- AlNbO4 (space group P-4m2), on the lattice of GaNbO4: GW (G0W0 from PBE) theoretical direct band gap 3.470 eV
- B1 sodium chloride: DFT (PBE) V/N 23.2 Å³/atom [experimental value: volume 22.43 Å³/atom (diffraction)]
- Fe$_6$Co$_6$PtNi (space group P4mm): DFT (PBE) V/N 11.8 Å³/atom
- Er$_4$GdZn$_5$ (space group P4/mmm): PBE+U ΔE$_f$ -0.35 eV atom⁻¹
- TaWMoAl (space group F$\bar{4}$3m): DFT (r2SCAN) (remark: doubtful: it includes the strain energy of another functional's geometry) ΔE$_f$ 0.05 eV atom⁻¹
- HfPd5 (space group F-43m), at 2.5 GPa: DFT (PBE) unit-cell edge length a 7.303 Å, crystal density 12.12 g cm⁻³, average nearest-neighbour interatomic distance 2.727 Å, minimum first-shell distance around Hf 3.028 Å, maximum distance from Hf to its first-shell neighbors 3.162 Å, volume change -1.414 %
- LaYH$_6$O$_6$ (space group P$\bar{6}$), +1.2% isotropic strain within the (0001) plane: DFT (PBEsol) hole eff. mass (directional harmonic avg.) 1.003 m₀, total energy per atom referenced to zero strain 0.840 meV per atom, half-trace of the in-plane stress tensor (compression negative) 1.285 GPa
- InGa$_2$N$_2$As (space group P3m1): MACE-MPA-0 (machine-learned potential) V/N 16.7 Å³/atom
- cubic aluminum arsenide, -4.5% isotropic strain within the (110) plane: DFT (PBEsol) (remark: without LO-TO splitting) highest-frequency Γ mode without LO–TO splitting 380 cm^-1 [experimental value: unstrained AlAs (zinc blende, F-43m): highest zone-centre phonon 363 cm⁻¹ (Raman)]
- NbSiC$_2$ (space group P3m1), P3m1-type order, 38% pairs of dissimilar atoms: PET-OMAD-S (machine-learned potential) C$_{44}$ 36.65 GPa, max. Γ phonon freq. (computed cell) 777.0 cm^-1, E − E(P3m1 order, 25% unlike pairs) 46.84 meV per atom
- La$_3$AgAu$_2$O$_6$ (space group C2/m): DFT (PBEsol) (remark: doubtful) hole eff. mass (directional harmonic avg.) 1.596 m₀
- 4H-Ag (space group P63/mmc), started as P63/mmc: revPBE (remark: doubtful) Fermi velocity averaged over the Fermi surface 13.56 10⁵ m/s
- Cs$_3$CuF$_5$ (space group P4/mbm): DFT (r2SCAN) unit-cell edge length a 7.806 Å, unit cell dimension c 6.617 Å, crystal density 4.590 g cm⁻³, average nearest-neighbour interatomic distance 2.368 Å, minimum first-shell distance around Cs 2.875 Å, maximum distance from Cs to its first-shell neighbors 3.363 Å
- In2GaAlO6 (space group Cm), +3% biaxial strain in the (001) plane: DFT (PBE) V/N 12.8 Å³/atom
- GeBi$_2$Sb$_2$S$_7$ (space group P3m1): HSE06@PBE theoretical electronic band gap 0.89 eV
- Y$_2$Te$_2$S, nanosheet: LDA (VWN)+SOC theoretical electronic band gap 0.42 eV
- BaCd$_2$P$_2$ (space group P$\bar{3}$m1): DFT (PBE) unit-cell edge length a 4.451 Å, unit cell dimension c 7.601 Å, crystal density 5.400 g cm⁻³, average nearest-neighbour interatomic distance 2.803 Å, minimum first-shell distance around Ba 3.265 Å, maximum distance from Ba to its first-shell neighbors 3.265 Å [experimental value: a = 4.402 Å (powder, Guinier X-ray diffraction)]
- Sr$_2$HfTiO$_6$ (space group Amm2): DFT (PBE) maximum distance from Sr to its first-shell neighbors 3.153 Å
- Hf$_2$ZrTiO$_8$ (space group P1): DFT (PBEsol) V/N 11.0 Å³/atom
- ZnZr$_2$ (space group I4/mmm): DFT (LDA) crystal density 7.185 g cm⁻³, average nearest-neighbour interatomic distance 2.862 Å, unit-cell edge length a 3.132 Å, unit cell dimension c 11.68 Å, average nearest-neighbor distance at the 8-coordinate Zn site 2.862 Å [experimental value: a = 3.3, c = 11.26 Å (MoSi2 type)]
- Cs$_2$ZnS$_2$ (space group Ibam), under biaxial strain of +4.5% in the (001) plane, other dimensions fixed: DFT (LDA) average nearest-neighbour interatomic distance 2.774 Å, minimum first-shell distance around Cs 3.397 Å, maximum distance from Cs to its first-shell neighbors 4.054 Å
- NaSrTa2O6 (space group Cmmm): DFT (r2SCAN) ΔE$_f$ -3.07 eV atom⁻¹
- EuGe2-type CaSi2 (space group P-3m1), -2.25% biaxial strain in the (11-20) plane: DFT (r2SCAN) (remark: doubtful) total energy per atom referenced to zero strain 9.093 meV per atom
- Mn$_2$CoGaN (space group P4/mmm), +6.75% shear, axes [100] and [001]: DFT (PBEsol) net magnetization 0.58 μB/atom
- α-tungsten disilicide, -1.5% isotropic strain within the (001) plane: DFT (PBE) lowest optical phonon frequency at Γ (imaginary shown as negative) 270.1 cm^-1
- monoclinic indium monoselenide (space group C2/m), +2.4% isotropic strain within the (001) plane: PBE+D3(BJ) unit-cell edge length a 12.18 Å, b-axis lattice constant 4.240 Å, unit cell dimension c 4.298 Å, crystal density 6.219 g cm⁻³, average nearest-neighbour interatomic distance 2.696 Å, minimum first-shell distance around In 2.696 Å [experimental value: unstrained InSe (phase not stated): density 5.55 g/cm³]
- InGaAlP3 (space group P3m1), +2% biaxial strain in the (0001) plane, other dimensions held: DFT (PBEsol) (remark: doubtful) ⟨ε$_∞$⟩ 10.41, polarization-averaged long-wavelength refractive index 3.226
- TaNb$_2$P$_3$ (space group Imm2): PET-OMat-S (machine-learned potential) bulk modulus B$_0$ 190 GPa
- GeSi$_5$N$_8$ (space group I$\bar{4}$), +4.5% isotropic strain within the (100) plane: DFT (r2SCAN) (remark: without LO-TO splitting) highest-frequency Γ mode without LO–TO splitting 904 cm^-1
- In$_5$AlP$_2$As$_4$ (space group Cm): PET-OMAD-S+D3(BJ) (machine-learned potential) (remark: without LO-TO splitting) highest-frequency Γ mode without LO–TO splitting 373 cm^-1
- Sr6GaP5 (space group P63/mcm): DFT (PBEsol) electron band mass 0.32 m₀
- CaAl$_2$HfO$_6$ (space group Imm2): GLLB-SC electron band mass 1.29 m₀